Simulation summary

Measurements on Ti2AlC (P63/mmc) find a = 3.058, c = 13.649 Å (polycrystal). Ti2AlC MAX phase in P63/mmc was studied in RPBE, where its lattice constant a equals 3.0856 Å and its lattice constant c equals 13.8438 Å. Experiment gives Pd5ZnSe (P4/mmm) a = 3.936, c = 6.913 Å (single crystal, 100 K, single-crystal synchrotron X-ray diffraction). Within r²SCAN, Pd5ZnSe in P4/mmm is found to have a lattice constant a of 3.956 Å and a lattice constant c of 6.999 Å. Within r²SCAN, Si-doped, O-deficient polar orthorhombic Pca2_1 HfO₂ with Si on 3.12% of cation sites and uncompensated vacancies on 3.12% of O sites (fully relaxed, single Hf₃₁SiO₆₂ SQS) (remark: not checked against measurements) is found to have a lattice constant a of 5.245 Å, a lattice constant b of 5.009 Å and a lattice constant c of 5.021 Å. Within r2SCAN+rVV10, rutile TiO2 with 1 Hf for Ti in 8 formula units ((001) film at -2% biaxial strain, space group C2/m, the ideal rutile cell's axes a ≤ b) (remark: not checked against measurements) is found to have a lattice constant a of 4.528 Å, a lattice constant b of 4.528 Å, a lattice constant c of 3.026 Å, a volume per formula unit of 31.03 Å³ and a largest deviation of a cell angle from 90° of 0.5 degrees. Within r2SCAN+rVV10, rocksalt Al₀.₆₇Sc₀.₃₃N co-doped with 8.33% Ca on the cation sublattice and 8.33% O on the anion sublattice (fully relaxed, single Al₂₈Sc₁₆Ca₄N₄₄O₄ SQS) (remark: not checked against measurements) is found to have a lattice constant a of 4.289 Å. Within r2SCAN+rVV10, La-substituted GaN in the layered hexagonal phase, kept flat, with La at 16.7% cation-site occupancy (wz (0001) in-plane lattice, ε_∥ = 0%, 1 SQS, Ga₄₀La₈N₄₈) (remark: not checked against measurements) is found to have a lattice constant a of 3.313 Å and a lattice constant c of 5.484 Å. Within LDA, polar o-HfO₂ with 6.25% of the cations replaced by Ti ((001) layer biaxially strained by -3%, one Hf₃₀Ti₂O₆₄ quasirandom cell, no configurational averaging) (remark: not checked against measurements) is found to have a lattice constant a of 5.015 Å, a lattice constant b of 4.809 Å and a lattice constant c of 5.092 Å. wurtzite Al₀.₇₅Sc₀.₂₅N:O with 6.25% anion-site substitution and 2.08% of cation sites vacant for charge compensation ((0001) layer biaxially strained by -1%, one Al₃₅Sc₁₂N₄₅O₃ quasirandom cell, no configurational averaging) was studied in r²SCAN (remark: not checked against measurements), where its lattice constant a equals 3.193 Å and its lattice constant c equals 5.058 Å.